Calculated properties

Task: estimate the PBEsol result for In2GaAlAs3P (Cm, monoclinic).
Answer: calculated band gap 0.45 eV

Q: What does PBEsol give for fluorite-type strontium fluoride (+1.6% biaxial strain parallel to (110))?
A: The calculated band gap is 6.72 eV.

Q: What does PBE give for 4H-zinc(II) sulfide (P6_3mc, hexagonal) (P63mc (form 2) before relaxation)?
A: The calculated band gap is 2.23 eV.
As measured, it has a band gap of 3.85 eV (4H).

Q: What does r²SCAN give for Ba3ZrTi2O9 (Amm2, orthorhombic) (-1% biaxial strain parallel to (001))?
A: The calculated band gap is 2.55 eV.

Task: estimate the vdW-DF-cx result for cubic Laves phase CaNi2.
Answer: calculated band gap 0.00 eV
When it is measured, the band gap is 0 eV (a metal, no gap).

Task: estimate the PBE0@PBE result for GeBiSb3Te7 (P3m1, trigonal) (+1.5% biaxial strain parallel to (0001)) (remark: doubtful: the step to a band edge, which was taken from another method's bands, may not hold here).
Answer: calculated band gap 0.97 eV

Q: What does GW (G₀W₀@PBE) give for α-MgCl2 (R-3m) (+1% biaxial strain in the (0001) plane)?
A: The calculated band gap is 7.99 eV.
Experiment gives unstrained MgCl2 (R-3m) a band gap of 9.2 eV.

Q: What does r²SCAN give for Nb3VWC5 (R3m)?
A: The calculated band gap is 0.00 eV.

Q: What does HSE06 give for alpha-cristobalite SiO2 (P41212) (+3% biaxial strain in the (110) plane)?
A: The calculated band gap is 7.48 eV.
Experiment gives unstrained SiO2 (P3121) a band gap of 8.6 eV (XPS valence edge plus core-level electron energy loss onset).

Task: estimate the HSE06@PBE result for Cs3TaO8 (I-42m, tetragonal).
Answer: calculated band gap 5.41 eV

Task: estimate the AM05 result for LuTlTe2 (I4/mcm).
Answer: calculated band gap 0.92 eV

Task: estimate the HSE06+D3(BJ) result for Cs3Rb5O4 (Cm, monoclinic) (Cm ordering, 58% unlike pairs).
Answer: calculated band gap 1.44 eV